Simulation summary

Task: estimate the DFT (PBEsol) result for ZrCr2Al4 (I4/mmm).
Answer: formation energy from the elements -0.25 eV/atom

Q: What does hybrid DFT (HSE06) give for a thin (0001)-oriented layer of AuCu₂Sn₄ (~9 Å thick, indexed on the ordered crystal's axes, outermost Sn replaced by Pb)?
A: The electron work function is 3.89 eV.

Q: What does DFT-LDA give for CaCrP2O7 (P-1) (remark: not the ground state)?
A: The maximum spin magnetic moment on a single atom is 3.978 μB.

Q: What does DFT (r2SCAN) give for the (110) surface of Fe2Pt3Ni (P4/mmm) (5.7 Å film)?
A: The magnetic moment per atom is 1.48 μB per atom.

Q: What does HISS give for a Zn-for-Ga substitution (Zn_Ga) in Ga₂In₆Sr (P4/mmm, #123) (1 out of 8)?
A: The DOS within ~0.4 eV of EF is 0.367 states/eV per atom.

Task: estimate the rev-vdW-DF2 result for a 2D slab of α-SeSn (2-layer).
Answer: theoretical E_gap 0.78 eV
Experiment gives SeSn (alpha phase monolayer, staggered black-phosphorus type, Pnma) a band gap of 2.12 eV (monolayer, film, 4.2 K, scanning tunneling spectroscopy).

Task: estimate the PBEsol+U result for a GeO₄Ti(001) slab (P2₁/c, #14) (slab thickness = 9.8 Å).
Answer: E_vac − E_CBM 4.33 eV

Task: estimate the hybrid DFT (HSE06) result for the (11-20) surface of Pt2NiAg (R-3m) (6.8 Å film).
Answer: DOS within ~0.2 eV of EF 0.352 states/eV per atom, spin polarisation near the Fermi level -4.32 % and maximum spin magnetic moment on a single atom 1.471 μB

Q: What does DFT (PBEsol) give for AgCuHgSnTe₄ (C2, #5)?
A: The crystallographic density Dx is 6.694 g/cm^3, the mean nearest-neighbour distance is 2.633 Å, the mean interatomic distance between copper and its 4 nearest neighbouring atoms is 2.539 Å and the mean interatomic distance between silver and its 4 nearest neighbouring atoms is 2.730 Å.

Task: estimate the PBEsol+SOC result for Ir₃Pt (P4/mmm, #123).
Answer: DOS within ~0.4 eV of EF 1.079 states/eV per atom

Q: What does hybrid DFT (HSE06) give for Zn substituting for Ge in α-GeTe (R3m) (1 in 16)?
A: The theoretical largest energy gap near the Fermi level is 0.833 eV and the theoretical energy separation between the highest filled and lowest empty states is 0.833 eV.
Measurements on undoped GeTe (distorted rock salt, R3m) find a band gap of 0.6 eV.

Task: estimate the hybrid DFT (HSE06) result for LuO₆Sc₂Y (R3, #146).
Answer: theoretical largest energy gap near the Fermi level 6.291 eV and theoretical energy separation between the highest filled and lowest empty states 6.291 eV

Task: estimate the PET-OMAD-S (machine-learned potential) result for BeCdSeTe₃Zn₂ (Cm, #8).
Answer: polycrystalline transverse sound velocity 1.993 km/s and Debye temperature derived from elastic moduli 222.6 K

Q: What does PBE0 give for Bi substituting for Se in Zn3Se2Te (I-4m2) (1 in 10) (remark: doubtful)?
A: The theoretical largest energy gap near the Fermi level is 0.989 eV.

Q: What does r²SCAN+rVV10 give for a 2D slab of S₅SeTa₂W (Cm, #8) (1-layer-thick film)?
A: The DOS within ~0.2 eV of EF is 0.542 states/eV per atom.

Q: What does DFT (PBEsol) give for the (110) surface of ScZrN2 (P4/mmm) (4.5 Å film)?
A: The theoretical E_gap is 0.00 eV.

Task: estimate the hybrid DFT (HSE06) result for the (11-20) surface of NiPt (P3m1) (8.0 Å film).
Answer: magnetic moment per atom 0.76 μB per atom

Task: estimate the HSEsol result for a neutral Pt vacancy (next to 4 Nb and 8 Pt) in NbPt6Sn (P4/mmm) (32-atom cell).
Answer: DOS within ~0.4 eV of EF 0.382 states/eV per atom

Task: estimate the BEEF-vdW result for a neutral Rh-site vacancy (V_Rh) (5-fold site) in Ge₄PdRh₃Sr₂ (P-4m2, #115) (30 atoms per supercell, pure elements as reference) (remark: doubtful: it includes the strain energy of another functional's geometry).
Answer: defect formation enthalpy ΔHf 1.28 eV

Task: estimate the LAK result for an AuPSr(11-20) slab (P6₃/mmc, #194) (slab thickness = 8.6 Å).
Answer: VBM depth below vacuum 3.66 eV

Q: What does DFT (PBEsol) give for a thin (100)-oriented layer of AgAl (slab thickness ca. 9 Å, Miller indices {110} in the underlying cubic lattice, Ga substitution at the outermost Al positions) (remark: doubtful)?
A: The DOS within ~0.2 eV of EF is 0.371 states/eV per atom.

Q: What does HISS+SOC give for a HfMgZnZr(110) slab (P4mm, #99) (slab thickness = 10.9 Å)?
A: The theoretical E_gap is 0.00 eV.

Q: What does DFT (PBEsol) give for a neutral Y-site vacancy (V_Y) in CoSb₂Y (P4/nmm, #129) (periodic cell with 32 atoms)?
A: The DOS within ~0.4 eV of EF is 0.626 states/eV per atom, the spin polarisation near the Fermi level is -5.18 %, the total magnetization of the cell is 5.202 μB and the maximum spin magnetic moment on a single atom is 0.737 μB.

Q: What does DFT (PBEsol) give for LaPd4In2 (I4/mmm)?
A: The B0 is 124 GPa.